r2SCAN predicts that β-BiTaO$_4$ has a cell volume per atom of 13.6 Å³ per atom. When BiTaO4 (Pnna) is measured, the volume is 13.72 Å³/atom (diffraction).

r2SCAN predicts that tetragonal CuIn$_3$Sb$_2$Te$_2$ in P$\bar{4}$m2 has a mass density of 5.74 g cm⁻³, an E$_{hull}$ (compound itself excluded from the hull) of 11 meV per atom and an energy of cohesion of 2.89 eV atom⁻¹.

an optimally tuned hybrid (PBE-based) predicts that trigonal barium magnesium chloride (BaMg$_2$Cl$_6$) in P$\bar{3}$1m has an optimally tuned short-range exact-exchange fraction of 49.3 % and a Wannier function spread (tuning orbital) of 1.38 Å².

r2SCAN predicts that orthorhombic yttrium cobalt germanide (Y$_3$Co$_2$Ge$_7$) in Cmmm has a highest Γ-point phonon frequency without LO–TO splitting of 306 1/cm, a wavenumber of the softest optical phonon of 42 1/cm and a frequency of Y vibrating in phase with its periodic images of 137.9 1/cm.

r2SCAN predicts that tetragonal Ti-Co-Cu compound Ti$_3$Co$_4$Cu in P4/mmm (remark: the magnetic order is undecided) has a largest atom-resolved magnetic moment of 1.38 Bohr magnetons, a J$_s$ of 0.18 T, an abs(P(E$_F$)) of 57 % and an energetic preference for ferromagnetism over the lowest-lying alternative ordering of -42 meV per magnetic atom.

r2SCAN gives a (12$\bar{3}$1)-oriented surface of trigonal barium tin oxide (BaSn$_4$O$_9$) in P321 (remark: may be polar) an E$_{surf}$ of 0.96 J m⁻².

Boltzmann equation in the hybrid HSE06 gives monoclinic strontium tin oxide (Sr$_2$Sn$_3$O$_8$) in C2/m (temperature: 300) an orientationally averaged κ$_{ph}$ at T = 300 K from the BTE with HSE06 force constants of 9.14 W m⁻¹ K⁻¹, a phonon thermal conductivity κ$_{ph}$ at 300 K in the direction of poorest heat conduction, calculated with HSE06 of 6.57 W m⁻¹ K⁻¹, a ratio of largest to smallest principal lattice thermal conductivity at 300 K from the phonon Boltzmann equation at the HSE06 level of 1.70, an average fractional linewidth Γ/ω at T = 300 K from the HSE06 phonon BTE of 1.49 % and a fractional contribution of the wave-like channel to κ$_{ph}$ at T = 300 K (BTE, HSE06 force constants) of 2.63 %.

r2SCAN gives rhombohedral Al$_6$C$_3$N$_2$ in R$\bar{3}$m a shear modulus μ of 119 GPa and an elastic modulus (E) of 292 GPa.

r2SCAN predicts that tetragonal V-Mo-Mn compound V$_6$MoMn in P4/mmm has a ratio of the second-largest to the largest principal plasma energy of 1, a flat-surface absorptance averaged over the solar spectrum of 36 %, a light transmittance τ$_v$ of a layer of thickness 10 nm under daylight illumination of 15 %, a plasmonic FOM (−Re ε/Im ε) at 633 nm of 0.07, a power reflection coefficient at 633 nm of 62 % and a difference in %R between polarizations (λ = 633 nm) of 0 points.

r2SCAN predicts that a (131)-oriented surface of orthorhombic cobalt aluminum boride (Co$_2$AlB$_2$) in Cmmm has an E$_{surf}$ of 1.87 J m⁻².

BSE on r2SCAN gives monoclinic AgAlSeS in Cc a linear dichroism at the S 1s absorption edge of 0.09 Mb and a Bethe-Salpeter exciton binding energy E$_b$ of the first S 1s absorption peak of -1.0 eV.

r2SCAN+rVV10 predicts that AgCd2GaS4 in Pmn21 has an incompressibility of 66 GPa.

r2SCAN gives a (1$\bar{1}$2)-oriented triclinic Sr$_2$CaLa$_2$Ti$_3$O$_{12}$ surface in P1 an E$_{surf}$ of 1.07 J m⁻².

r2SCAN predicts that Ba6Ga2O8(O2) in I4/m (temperature: 300) has a r2SCAN Boltzmann-transport lattice thermal conductivity κ$_l$ along the best-conducting direction at 300 K of 1.73 W m⁻¹ K⁻¹, a mean κ$_{lat}$ at 300 K with no phonon–isotope scattering (r2SCAN phonon BTE) of 1.62 W m⁻¹ K⁻¹, a τ$_{4ph}$⁻¹/τ$_{tot}$⁻¹ for heat-carrying modes (r2SCAN-BTE, T = 300 K) of 13.0 %, a phonon mean free path at 50% cumulative lattice thermal conductivity at 300 K (BTE, r2SCAN) of 9.7 nm, a κ$_{ph}$,a (300 K, r2SCAN BTE) of 1.56 W m⁻¹ K⁻¹ and a lattice thermal cond. κ$_{latt}$ ∥ b (T = 300 K, r2SCAN, Boltzmann eq.) of 1.56 W m⁻¹ K⁻¹.

r2SCAN gives the (10-10) surface of PbSc3N2 in P63/mmc an E$_{surf}$ of 1.29 J m⁻².

r2SCAN predicts that orthorhombic Ca-Ni-Cu compound CaNi$_2$Cu$_3$ in Cmmm has a formation energy from the elements of -0.11 eV atom⁻¹.

r2SCAN+rVV10 predicts that a (123)-oriented tetragonal Hg$_2$SnSiAs$_4$ surface in I$\bar{4}$ has an E$_{surf}$ of 0.70 J m⁻².

r2SCAN+rVV10 gives orthorhombic copper aluminum tin sulfide (CuAlSnS$_4$) in Imma a formation energy from the elements of -0.79 eV atom⁻¹.

r2SCAN+rVV10 gives sphalerite-type CdSe (temperature: 150) a c-axis lattice thermal conductivity at 150 K from the Boltzmann transport equation with r2SCAN of 18.66 W m⁻¹ K⁻¹.

Boltzmann equation in r2SCAN+U, with Ca's mass set to 87.6 gives CaWO4 in I41/a (temperature: 300, mass of: Ca, mass: 87.6) an off-diagonal fraction of the phonon thermal conductivity at 300 K in an r2SCAN+U BTE calculation with the mass of one atomic species changed of 11.94 %, a 4ph share of the total scattering rate of heat-carrying phonons at 300 K (r2SCAN+U phonon BTE, mass substitution on one element) of 4.8 %, a mean free path Λ$_{50}$ at which the normalised cumulative κ$_{lat}$ reaches 0.5 (r²SCAN+U BTE, one element's mass modified, T = 300 K) of 7.9 nm, a lattice thermal conductivity along the a axis at 300 K from the Boltzmann transport equation using r²SCAN+U, with the mass of one element altered of 2.81 W m⁻¹ K⁻¹, a b-axis κ$_L$ at 300 K (r2SCAN+U, phonon BTE, one element's mass altered) of 2.81 W m⁻¹ K⁻¹ and a r²SCAN+U Boltzmann transport lattice thermal conductivity κ$_{lat}$ along c at 300 K with one element assigned a different mass of 2.65 W m⁻¹ K⁻¹.

r2SCAN+rVV10 gives PtSe2 in P-3m1 (temperature: 300) (remark: without scattering by electrons) a r2SCAN Boltzmann-transport lattice thermal conductivity κ$_l$ along the best-conducting direction at 300 K of 53.97 W m⁻¹ K⁻¹, a mean κ$_{lat}$ at 300 K with no phonon–isotope scattering (r2SCAN phonon BTE) of 39.20 W m⁻¹ K⁻¹, a κ$_{ph}$,a (300 K, r2SCAN BTE) of 53.97 W m⁻¹ K⁻¹, a lattice thermal cond. κ$_{latt}$ ∥ b (T = 300 K, r2SCAN, Boltzmann eq.) of 53.97 W m⁻¹ K⁻¹ and a c-axis lattice thermal conductivity at 300 K from the Boltzmann transport equation with r2SCAN of 2.98 W m⁻¹ K⁻¹. As measured, it has a thermal conductivity of 38.9 W/(m K) (in the basal plane, 42 nm thick flake, from Eg mode, optothermal Raman) and a thermal conductivity of 4.6 W/(m K) (give or take 0.7, along c, at room temperature, by frequency-domain thermoreflectance, on a bulk crystal).

r2SCAN gives orthorhombic Fe$_6$BC in Pmc2$_1$ an incompressibility of 209 GPa.

r2SCAN gives a (001)-oriented monoclinic Cu$_2$HgSiSe$_3$S surface in Cm (remark: may be polar) an E$_{surf}$ of 0.79 J m⁻².

r2SCAN+rVV10 predicts that hexagonal Co-In-Sn compound Co$_3$InSn$_2$ in P6/mmm has a mass density of 8.64 g cm⁻³, an E$_{hull}$ (compound itself excluded from the hull) of 16 meV per atom, an energy of cohesion of 4.08 eV atom⁻¹ and a DOS at E$_F$ of 0.31 per eV per atom.

r2SCAN gives ZrVO4 in P2/c (remark: with a line 94% as strong at 402 cm⁻¹) a frequency ω of the phonon with the highest infrared intensity of 609 1/cm.

r2SCAN predicts that tetragonal silver magnesium tin sulfide (Ag$_2$MgSnS$_4$) in P$\bar{4}$2m has a formation energy from the elements of -0.65 eV atom⁻¹.

r2SCAN, from the optical spectrum predicts that Sc3CoSi3 in C2/m has a plasma frequency of the Drude term of 1.84 eV.

r2SCAN predicts that monoclinic lanthanum osmium silicide (La$_4$OsSi) in P2$_1$/m has a mass density of 7.42 g cm⁻³, an E$_{hull}$ (compound itself excluded from the hull) of 44 meV per atom, an energy of cohesion of 5.14 eV atom⁻¹ and a DOS at E$_F$ of 0.62 per eV per atom.

r2SCAN+rVV10 predicts that a (100)-oriented monoclinic Sb$_2$TeSe$_2$ surface in C2/m has an E$_{vac}$ − E$_{VBM}$ of 5.11 eV.

r2SCAN gives tetragonal barium bismuth oxide (Ba$_5$Bi$_3$O) in I4/mcm a formation energy from the elements of -1.57 eV atom⁻¹.

DD-r2SCANH gives ScB3O6 in C2 a theoretical E$_g$ of 8.58 eV.

r2SCAN+U gives Ba2CrVO6 in P63/mmc a mass density of 6.26 g cm⁻³ and an E$_{hull}$ (compound itself excluded from the hull) of 114 meV per atom.